First-principles data

## rutile GeO2 (#136), +2.25% (110) biaxial strain
revPBE results
computed band gap E_g: 0.7 eV
experiment: unstrained GeO2 (rutile, P42/mnm): band gap 4.68 eV (10 K, optical absorption)

## Mg8S7Se (P3m1), -0.5% uniaxial strain along [0001]
DFT (r2SCAN) results
computed band gap E_g: 3.5 eV

## epsilon-FeSi
DFT (PBEsol) results
remark: doubtful: the gap is so narrow that the bands may be crossed or inverted
computed band gap E_g: 0.1 eV
experiment: band gap 0.07 eV (cubic B20, single crystal, 10 K, infrared reflectivity with Kramers-Kronig analysis)

## cubic SrTiO3 (Pm-3m), -1% uniaxial strain along [001]
GW (G0W0@PBEsol) results
computed band gap E_g: 3.3 eV
experiment: unstrained SrTiO3 (Pm-3m): band gap 3.2 eV (powder, photoelectrochemical photocurrent spectrum)

## MoSeTe, two-dimensional structure, uniaxial Δa/a_0 = -1.5%, with a the shortest lattice vector
HSE06@PBE results
computed band gap E_g: 1.8 eV

## rhombohedral HfSiC2 (#160)
PBE+SOC results
computed band gap E_g: 1.2 eV

## orthorhombic Ge2N2O (#36)
DFT (PBE) results
computed band gap E_g: 2.5 eV

## trigonal PtOTe (#156)
WC results
computed band gap E_g: 0.0 eV

## cubic Cd4Te3Se (#215), +0.5% (111) biaxial strain
hybrid DFT (HSE06) results
computed band gap E_g: 1.0 eV

## zinc-blende SiGe (F-43m), +3.6% biaxial strain in the (110) plane, other dimensions held
DFT (PBEsol) results
computed band gap E_g: 0.2 eV
experiment: Si0.5Ge0.5 (alloy, amorphous): optical gap 1.43 eV (film, hydrogenated a-Si,Ge:H, about 50 at.% Ge, magnetron sputtered, Tauc plot)

## rhombohedral PbSb2Te4 (#166)
DFT (LDA) results
remark: doubtful: the gap is so narrow that the bands may be crossed or inverted
computed band gap E_g: 0.1 eV

## tetragonal Ti2CrMoAl12 intermetallic (#123), uniaxial strain ∥ [100]: +0.75%
DFT (PBEsol) results
computed band gap E_g: 0.0 eV

## orthorhombic Fe5Co4Ni intermetallic (#65)
DFT (PBEsol) results
computed band gap E_g: 0.0 eV

## Ag2Se (P212121), -1.5% biaxial strain in the (001) plane
DFT (LDA) results
remark: doubtful: it relaxed to a cell whose proportions differ from the given one's by over 8%
computed band gap E_g: 0.0 eV
experiment: unstrained Ag2Se (P212121): band gap 0.08 eV (293 K)

## InSe (indium selenide), two-dimensional structure, +1% in-plane biaxial strain
WC results
computed band gap E_g: 1.2 eV

## monoclinic SeS2 (#5), under 2 GPa pressure
HSE06@PBE results
computed band gap E_g: 1.8 eV

## tetragonal Cs2NaScCl6 (cesium sodium scandium chloride) (#123), under 8 GPa pressure
SCAN results
computed band gap E_g: 3.6 eV

## rocksalt ZnO
hybrid DFT (HSE06) results
computed band gap E_g: 2.4 eV
experiment: ZnO (phase not stated): band gap 3.37 eV (intrinsic ZnO)

## tetragonal PbZrO3 (lead zirconium oxide) (#99)
WC results
computed band gap E_g: 2.2 eV

## B3 BeSe
GLLB-SC results
computed band gap E_g: 4.2 eV
experiment: band gap 4.2 eV

## tetragonal LiBaGaP2 (lithium barium gallium phosphide) (#119)
GW (G0W0@PBE) results
computed band gap E_g: 0.9 eV

## trigonal HfSi3C4 (#156), keeping the TiSi3C4 lattice
TPSS results
computed band gap E_g: 1.1 eV

## orthorhombic Na2KS3 (sodium potassium sulfide) (#38), +2.25% uniaxial deformation along [100], cell otherwise fixed
DFT (PBE) results
computed band gap E_g: 1.1 eV

## trigonal LaBiSc2O6 (lanthanum bismuth scandium oxide) (#156), under 2.5 GPa pressure
DFT (PBE) results
computed band gap E_g: 1.9 eV